DFT-r2SCAN gives Pt2Eu3 (#148) a formation energy from the elements of -0.95 eV/atom.

r2SCAN+rVV10 predicts that C4H2KN5O6 (#14) has a m_e* (2° from [101]) of 3.2 m0, an electron effective mass along b of 17 m0 and an electron effective mass at 24° from the a axis of 19 m0.

DFT-r2SCAN predicts that PdZnLa2O6 (#14) has an energy above the hull (EAH) of 0.0 meV atom⁻¹, an E_coh of 5.47 eV/atom and a D_calc of 7.27 g/cm³.

r2SCAN+rVV10 gives Sr2SnSbP (P21/m) a K/μ of 2.49, a longitudinal wave velocity of 3.53 km/s, a transverse speed of sound of 1.81 km/s, an average speed of sound of 2.02 km/s, a T_D of 188 K and a lower limit of lattice thermal conductivity of 0.39 W/(m·K).

DFT-HSE06 gives Ga2AgTe3I (#8) a calculated min. direct gap of 1.33 eV, a calculated band gap with SOC of 1.20 eV and a calculated lowest direct energy gap with spin–orbit effects of 1.20 eV.

DFT-r2SCAN predicts that Pd4VTa (#12) has a tantalum electric field gradient (V_zz) of 9.14 ×10²¹ V/m², a η of the EFG at Ta of 0.57, a magnitude of e²qQ/h at the Ta site of 701 MHz, a highest nuclear quadrupole resonance frequency of tantalum of 145 MHz, a vanadium electric field gradient (V_zz) of 2.30 ×10²¹ V/m² and a η of the EFG at V of 0.35.

r2SCAN+rVV10 gives Bi3Se2S2 (C2/m) an occupied S 3p band center relative to the Fermi level of -3.86 eV.

DFT-r2SCAN predicts that SnPd4La2Si3 (#115) has a perceptual lightness L* of 77, an a* (CIELAB colour) of -4, a b* (CIELAB color) of 10 and a chroma in the CIE L*a*b* colour space of 10.

DFT-r2SCAN predicts that In3La2Ba (#123) has a shortest La–In distance of 3.39 Å and a shortest Ba–In distance of 3.71 Å.

DFT-r2SCAN gives ScY2 (#8) a normalized volume derivative of the magnetic moment, (V/M)(dM/dV) of 0.41 and a bulk modulus of elasticity of 44.2 GPa.

DFT-r2SCAN gives Tb2B2C3 (Cmmm) (remark: elastically unstable) a C44 of 1.3 GPa, a C55 of 151 GPa and a C66 of -17.5 GPa.

Experiment gives RbCuCl3 (Pbcn) a volume of 25.63 Å³/atom (diffraction). r2SCAN+rVV10 gives RbCuCl3 (rubidium copper trichloride) (#194) a volume of 23.7 Å^3/atom.

DFT-r2SCAN predicts that RuAc2LiO6 (#14) has a shortest Ru–O distance of 1.95 Å, a shortest Li–O distance of 2.07 Å and a shortest Ac–O distance of 2.54 Å.

DFT-r2SCAN predicts that Ga3AuSr (#107) has a shortest Au–Ga distance of 2.58 Å and a shortest Sr–Ga distance of 3.32 Å.

r2SCAN+U gives NiSO4·H2O (#15) a C11 of 165 GPa, a C12 of 71.0 GPa, a C13 of 40.2 GPa, a C22 of 99.4 GPa, a C23 of 34.8 GPa and a C33 of 99.2 GPa.

DFT-r2SCAN gives RhCaSi (#129) a modulus of rigidity of 52.6 GPa, a tensile modulus of 129 GPa, a Poisson's ratio (μ) of 0.22, a D_calc of 4.85 g/cm³, a bulk modulus of elasticity of 69.9 GPa and an A_U of 1.1.

DFT-r2SCAN gives Rh2DyGe2 (#139) a rhodium electric field gradient (V_zz) of -1.80 ×10²¹ V/m², a η of the EFG at Rh of 0.00, a germanium electric field gradient (V_zz) of 3.64 ×10²¹ V/m², a η of the EFG at Ge of 0.00, a magnitude of e²qQ/h at the Ge site of 17.3 MHz and a highest nuclear quadrupole resonance frequency of germanium of 2.88 MHz.

r2SCAN+U gives Ni3Mn2SbP6O24 (#1) a Ni-3d N(E_F) per eV per Ni atom of 0.084, a Mn-3d N(E_F) per eV per Mn atom of 0.065, a Sb-5s N(E_F) per eV per Sb atom of 0.00, a Sb-5p N(E_F) per eV per Sb atom of 0.001, a P-3p N(E_F) per eV per P atom of 0.002 and an O-2p N(E_F) per eV per O atom of 0.049.

DFT-r2SCAN gives double perovskite RuTbSr2O6 a M_tot (excl. 4f) of 0.00 μB per formula unit.

DFT-r2SCAN gives Zn2Rh5NiB2 (#127) a volume of 12.1 Å^3/atom.

DFT-r2SCAN predicts that EuSiP2O8 (#12) has a magnetization of 0.58 T.

DFT-r2SCAN gives GaTi6As2 (#189) a width of the energy range where the principal components of Re ε differ in sign of 0.00 eV and a mean ε2 over 800–2500 nm (interband only, no Drude term) of 39.

r2SCAN+rVV10 shifted to the HSE06 gap gives SnNaICl2 (#11) a 589 nm refractive index for polarization 43° off the c-axis of 2.05, a refractive index at 589 nm for light polarized at 32° to a of 2.26 and a refractive index at 589 nm for light polarized along b of 2.27.

DFT-r2SCAN gives Y5MgPd6 (Immm) a volume of 20.6 Å^3/atom.

r2SCAN+rVV10 gives Sr2GeSbTe5 (#36) a ħω_p of 1.77 eV, a r.m.s. Fermi speed of 4.66 ×10⁵ m/s, a bulk resistivity × electron mean free path of 77.1 ×10⁻¹⁶ Ω m², a smallest principal plasma frequency of 0.57 eV, a maximum plasma frequency of 2.55 eV and a resistivity × MFP along the best axis of 37.6 ×10⁻¹⁶ Ω m².

DFT-r2SCAN gives MgPu2Ge2 (#127) a volume of 23.2 Å^3/atom.

DFT-r2SCAN predicts that CoFe5 (#10) has a Fe-3d N(E_F) per eV per Fe atom of 0.55 and a Co-3d N(E_F) per eV per Co atom of 0.22.

DFT-r2SCAN predicts that Zr2Si2TeS (#99) has a volume-normalised absorption cross-section of a small spherical particle in water over 400–700 nm of 11 μm²/μm³ and a volume-normalised absorption cross-section of a small spherical particle in water over 700–1350 nm of 6.8 μm²/μm³.

DFT-HSE06 gives Re2PuSr3N8 (#164) a calculated min. direct gap of 2.13 eV.

DFT-r2SCAN gives Cu4CaBa2O8 (#65) a ħω_p of 3.18 eV, a r.m.s. Fermi speed of 4.77 ×10⁵ m/s, a bulk resistivity × electron mean free path of 24.3 ×10⁻¹⁶ Ω m², a smallest principal plasma frequency of 0.61 eV, a maximum plasma frequency of 4.53 eV and a resistivity × MFP along the best axis of 11.9 ×10⁻¹⁶ Ω m².

r2SCAN shifted to the HSE06 gap gives K2Li4SbP (Pmm2) a calculated E_onset − E_g of 0.76 eV, a direct absorption onset at α = 10 μm⁻¹ of 2.69 eV, an absorption coefficient at 589 nm from direct transitions of 1.1 per μm and an ideal solar conversion efficiency of a 0.5 micron thick PV cell without phonon-assisted absorption of 17.7 %.

DFT-r2SCAN predicts that NiV (#51) has an average Bader volume of V of 10.2 Å3 and an average Bader volume of Ni of 13.4 Å3.